First-principles data

Calculations on cubic perovskite SrNbO3 [Pm-3m] (+1% biaxial strain in the (001) plane) with PET-MAD-S 1.6 (machine-learned potential) yield an atomic volume of 13.4 Å³ per atom. When unstrained SrNbO3 (Pnma) is measured, the volume is 13.07 Å³/atom (diffraction). Calculations on TiVN2 [P-6m2] (pressure: 4 GPa) with PET-OMat-S (machine-learned potential) yield an atomic volume of 8.9 Å³ per atom. With DFT-PBE, we obtain for face-centered cubic Ir an atomic volume of 14.4 Å³ per atom. In the lab, Ir (Fm-3m) shows a volume of 14.15 Å³/atom (diffraction). With PBE+U, we obtain for BaCd2Cr6O12 [P-6] an atomic volume of 11.3 Å³ per atom. Calculations on wurtzite BN (under uniaxial strain of +3% in the [0001] direction) with DFT-r2SCAN yield an atomic volume of 6.1 Å³ per atom. In experiments on unstrained BN (F-43m), the volume is 5.91 Å³/atom (diffraction). With DFT-PBE, we obtain for MoNBr [Cmmm] (at 6 GPa) an atomic volume of 15.8 Å³ per atom. With DFT-r2SCAN, we obtain for Sb [P63/mmc] an atomic volume of 27.1 Å³ per atom. In experiments on it, the volume is 25.11 Å³/atom (diffraction). With DFT-PBEsol, we obtain for InN [F-43m] an atomic volume of 15.4 Å³ per atom. Experimentally, InN (P63mc) has a volume of 15.39 Å³/atom (diffraction). Calculations on rock-salt YTe [Fm-3m] with DFT-PBE yield an atomic volume of 29.3 Å³ per atom. Measurements on it find a volume of 28.30 Å³/atom (diffraction). Calculations on Sc3GaC [Pm-3m] with PET-MAD-S 1.6 (machine-learned potential) yield an atomic volume of 17.7 Å³ per atom. Calculations on YSc2N3 [Immm] (at 4 GPa) with rev-vdW-DF2 yield an atomic volume of 12.2 Å³ per atom. With MACE-MPA-0 (machine-learned potential), we obtain for AsNbO4 [Pnna] an atomic volume of 14.3 Å³ per atom. With DFT-PBE, we obtain for InAlNSb [P3m1] an atomic volume of 22.2 Å³ per atom. Calculations on YScGa4N6 [Cm] (biaxially strained by +1.6% in the (100) plane) with PET-OMAD-S (machine-learned potential) yield an atomic volume of 12.9 Å³ per atom. Calculations on Se [R-3] with DFT (LDA) yield an atomic volume of 23.6 Å³ per atom. When it is measured, the volume is 27.51 Å³/atom (diffraction). With DFT-PBEsol, we obtain for Cr2TiS4 [C2/m] (under uniaxial strain of -1% in the [001] direction) an atomic volume of 15.9 Å³ per atom. With PET-OMat-S (machine-learned potential), we obtain for PdHgPb4 [I422] (under uniaxial strain of -1% in the [001] direction) an atomic volume of 27.2 Å³ per atom. With BLYP, we obtain for Pb3HfZr2O9 [Cmmm] an atomic volume of 15.1 Å³ per atom. Calculations on PtAuIn2Ge2 [R-3m] with SevenNet-l3i5 (machine-learned potential) yield an atomic volume of 22.2 Å³ per atom. Calculations on Mg3SnSi2N6 [P31m] (biaxially strained by +2% in the (11-20) plane) with PET-OMAD-S (machine-learned potential) yield an atomic volume of 12.1 Å³ per atom. Calculations on B1 CdTe (biaxially strained by -1.5% in the (001) plane) with DFT-PBEsol yield an atomic volume of 26.3 Å³ per atom. Experimentally, unstrained CdTe (F-43m) has a volume of 34.01 Å³/atom (diffraction). Calculations on Ga2Al2P3As [Amm2] (under uniaxial strain of +1.2% in the [010] direction) with DFT (LDA) yield an atomic volume of 20.6 Å³ per atom. With DFT-PBE, we obtain for InS [Pnnm] (biaxially strained by +2.4% in the (100) plane) an atomic volume of 26.0 Å³ per atom. Experiment gives unstrained InS (Pnnm) a volume of 23.29 Å³/atom (diffraction). With DFT (LDA), we obtain for ordered TiSi0.5Ge0.5 [Pmmm] an atomic volume of 14.5 Å³ per atom. With rigid-ion Morse (force field), we obtain for Al2ZrO5 [Cmcm] an atomic volume of 11.2 Å³ per atom. With DFT-r2SCAN, we obtain for Mg4TeSeS2 [Cm] an atomic volume of 25.9 Å³ per atom. Calculations on Zr4Co13C4 [Cmmm] with DFT-PBE yield an atomic volume of 11.9 Å³ per atom. With PET-MAD-S 1.6+D3(BJ) (machine-learned potential), we obtain for NaTlSn2As4 [I-4] (pressure: 3 GPa) an atomic volume of 27.6 Å³ per atom. With MACE-MPA-0 (machine-learned potential), we obtain for WTiO4 [C2/m] an atomic volume of 12.7 Å³ per atom. With DFT-PBE, we obtain for RhCo4Ni [Cm] (+3% biaxial strain in the (001) plane) an atomic volume of 11.9 Å³ per atom. With MACE-MPA-0 (machine-learned potential), we obtain for LaScO3 [P3m1] an atomic volume of 14.3 Å³ per atom. In the lab, LaScO3 (Pnma) shows a volume of 13.31 Å³/atom (diffraction). Calculations on LaCuSbO [P4/nmm] with MACE-MPA-0 (machine-learned potential) yield an atomic volume of 20.5 Å³ per atom.